How well do first-principles methods describe (H3O)2C2O2N8 (C2/m)?

Volume. Experiment gives 9.68 Å³/atom (296 K, diffraction) and 9.45 Å³/atom (173 K, diffraction). Calculations give 8.56 Å³/atom with r2SCAN+rVV10.